WC predicts that Al₄CoIr₂ in P4/mmm has a net moment of 0.1 μB per atom. hybrid DFT (HSE06) predicts that Cd₃Hg₃SSe₅ in P3m1 has a volume of 29 Å³ per atom. DFT (r2SCAN) gives AgMgPdZr in F4̄3m a volume of 18 Å³ per atom. MACE-MPA-0 (machine-learned potential) predicts that C₅Si₃W₂ in Imm2 (uniaxial strain ∥ [010]: +3%) has an energy relative to the unstrained cell of 6.198 meV/atom and a uniaxial stress, positive in tension of 5.708 GPa. DFT (r2SCAN) gives CuAu-type copper indium sulfide a lattice constant a of 3.932 Å, a lattice constant c of 5.489 Å, a density of 4.746 g/cm³ and a mean distance to the nearest neighbour of 2.357 Å. Experiment gives it a = 3.932, c = 5.498 Å (single crystal, single-crystal X-ray diffraction). Experiment gives CuInS2 (chalcopyrite, I-42d) a density of 4.75 g/cm³. DFT (LDA) predicts that Cu₄Ti₃ in I4/mmm has a density of states within about 0.2 eV of the Fermi level of 0.607 states/eV per atom, a spin polarisation near the Fermi level of -0.67 % and a largest spin moment on one atom of 0.201 μB. In experiments on it, the ordered moment is 0.17 μB (single crystal, for Ti, 5 K, single-crystal neutron diffraction). PET-OMAD-S (machine-learned potential) predicts that InSH in P-6m2 (on the lattice of ScSH) has an elastic constant C44 of 28.76 GPa, a Poisson's ratio (Hill average) of 0.428, a longitudinal speed of sound in a polycrystal of 5.788 km/s, a transverse speed of sound in a polycrystal of 2.055 km/s and an elastic Debye temperature of 303.5 K. rev-vdW-DF2 predicts that beryllium selenide in P3̄m1 has a volume of 18 Å³ per atom. rVV10 predicts that ordered TiS₀.₅Se₁.₅ in Pmm2 has a volume of 22 Å³ per atom. hybrid DFT (HSE06) gives ordered Ta₀.₅Nb₀.₅Ir₃ in P6̄m2 (biaxially strained by +4.5% in the (0001) plane) a calculated band gap of 0.0 eV. DFT-PBEsol predicts that BaMnSb in P4/nmm (remark: not the ground state) has an energy of formation of -0.4 eV per atom. vdW-DF2 predicts that ordered Mg₀.₅Cd₀.₂₅Zn₀.₂₅Se in I4̄2m has an energy of formation of -1.1 eV per atom. DFT-PBEsol predicts that Al₃Fe₂Mn in P4/mmm (remark: without LO-TO splitting) has a top optical phonon of 355 cm⁻¹. r2SCAN+rVV10 gives VPtSe2Te2 in P-3m1 a density of states within about 0.2 eV of the Fermi level of 0.458 states/eV per atom, a spin polarisation near the Fermi level of 67.59 % and a largest spin moment on one atom of 1.704 μB. B1WC predicts that Mg2RuH6 in Fm-3m (+1% uniaxial strain along [111]) has a calculated smallest direct gap of 4.400 eV. DFT-PBEsol gives Sc4In2GaN7 in I4mm an energy of formation of -1.1 eV per atom. DFT (LDA) gives Au₂PbSn₃ in P4₂/mcm (remark: doubtful: it includes the strain energy of another functional's geometry) an energy relative to the Pn-3m order of -8.602 meV/atom. DFT (LDA) gives C₃H₁₂AlN in R3m (biaxially strained by +2.4% in the (112̄0) plane) a volume of 8 Å³ per atom. vdW-DF-cx predicts that CuSr in Pm3̄m has a volume of 25 Å³ per atom. DFT-PBEsol gives Br₄ClInTl₂ in I4mm a volume of 35 Å³ per atom. DFT (r2SCAN) gives HgMg2S2Se in P3m1 an elastic constant C33 of 92.43 GPa, an elastic constant C44 of 15.26 GPa, a Poisson's ratio (Hill average) of 0.357, a longitudinal speed of sound in a polycrystal of 4.254 km/s, a transverse speed of sound in a polycrystal of 2.006 km/s and an elastic Debye temperature of 230.3 K. DFT (r2SCAN) gives WC-type molybdenum monocarbide (biaxially strained by +0.75% in the (0001) plane) a lattice constant a of 2.933 Å, a lattice constant c of 2.809 Å, a density of 8.567 g/cm³, a mean distance to the nearest neighbour of 2.200 Å, a shortest distance from Mo to its first shell of neighbours of 2.200 Å and a longest distance from Mo to its first shell of neighbours of 2.200 Å. Experiment gives unstrained MoC (hexagonal, P-6m2) a = 2.901, c = 2.786 Å (diffraction database reference). Experiment gives unstrained MoC (γ, hexagonal, P-6m2) a density of 8.7 g/cm³. MACE-MPA-0 (machine-learned potential) predicts that Nb2Cu3Ir in P63/mmc has an elastic constant C44 of 53.68 GPa, a Poisson's ratio (Hill average) of 0.372, a longitudinal speed of sound in a polycrystal of 4.956 km/s, a transverse speed of sound in a polycrystal of 2.235 km/s and an elastic Debye temperature of 309.4 K. HSEsol predicts that Fe₂MnPdPt₂ in P4mm (lattice parameters set to MnFe₂PdNi₂ values) has a calculated band gap of 0.0 eV. vdW-DF2 gives CoNi₃Pt₂Si₆ in P4mm a calculated band gap of 0.0 eV. r2SCAN+D3(BJ) gives beta-indium monoselenide (biaxially strained by -2% in the (0001) plane) a strain normal to the (0001) plane of 1.297 %. HSE06+D3 predicts that chloranil (C₆Cl₄O₂) (biaxially strained by +1.5% in the (001) plane) has a longest distance from Cl to its first shell of neighbours of 1.685 Å and a strain normal to the (001) plane of -1.355 %. LAK predicts that HfS₆Sn₂ in P3̄1m has a calculated band gap of 1.3 eV. DFT (r2SCAN) gives CuNi₈PtSn₂ in P3m1 a density of 10.74 g/cm³, a mean distance to the nearest neighbour of 2.485 Å, a lattice constant a of 4.119 Å, a lattice constant c of 10.16 Å and a mean distance from the Pt site to its 8 nearest neighbours of 2.514 Å. MS-PBEl gives Nb4B2PtSe in P-6m2 a density of states within about 0.2 eV of the Fermi level of 0.455 states/eV per atom. DFT-PBEsol predicts that W2Fe3Si in P63/mmc (spins up-up-down) has a largest spin moment on one atom of 0.876 μB, an energy relative to the parallel start of 76.92 meV per Fe atom, a density of states within about 0.4 eV of the Fermi level of 1.434 states/eV per atom and a spin polarisation near the Fermi level of -5.59 %. WC gives In4SnC2S in P-6m2 a density of states within about 0.2 eV of the Fermi level of 0.250 states/eV per atom.